[PBE+U] Li6Eu6As17 (I-43m): magnetization M = 1.43 μ_B/atom
[LAK] Mn2ScLaO6 (#164), with the lattice vectors of LuScMn2O6: magnetization M = 0.80 μ_B/atom
[PBEsol] GaMn3 (#225), with the lattice vectors of Mn3Si: magnetization M = 0.64 μ_B/atom; vs expt.: unstrained GaMn3 (D022, I4/mmm): saturation moment per atom 0.26 μB
[PBE+U] Sb2VMoO8 (#7): magnetization M = 0.25 μ_B/atom
[PBE] Ca3Mn2Zn2P4 (C2/m): magnetization M = 0.00 μ_B/atom
[PBEsol] Mn2CuAuIn8 (P422): magnetization M = 0.02 μ_B/atom
[SCAN] CrFe2Al (Fm-3m): magnetization M = 0.25 μ_B/atom; vs expt.: saturation moment per atom 0.3952 μB (2 K, SQUID)
[r2SCAN] Mn3NiLi2O8 (#166), under biaxial strain of -0.5% in the (0001) plane (remark: not the ground state): magnetization M = 0.79 μ_B/atom; vs expt.: unstrained LiNi0.5Mn1.5O4 (cation-ordered cubic spinel, P4332): saturation moment per atom 0.4571 μB (powder, 2 K, VSM magnetization isotherm)
[HSE03] ZnFeO2 (#99): magnetization M = 1.00 μ_B/atom
[PBE+U] CoGa2O4 (Fd-3m): magnetization M = 0.00 μ_B/atom
[PBE] NiPt2Fe (#123): magnetization M = 1.19 μ_B/atom
[PBEsol] B2 NiMn (Pm-3m): magnetization M = 2.14 μ_B/atom
[PBE] AlMnLa2O6 (#123), at 12 gigapascals (remark: doubtful): magnetization M = 0.35 μ_B/atom
[PBE] D022 Pd3V (#139), under biaxial strain of +1.2% in the (001) plane: magnetization M = 0.12 μ_B/atom
[LAK] TiCrCN (#123): magnetization M = 0.57 μ_B/atom
[PBE+U] perovskite yttrium chromite, under biaxial strain of +2% in the (100) plane (remark: not the ground state): magnetization M = 0.60 μ_B/atom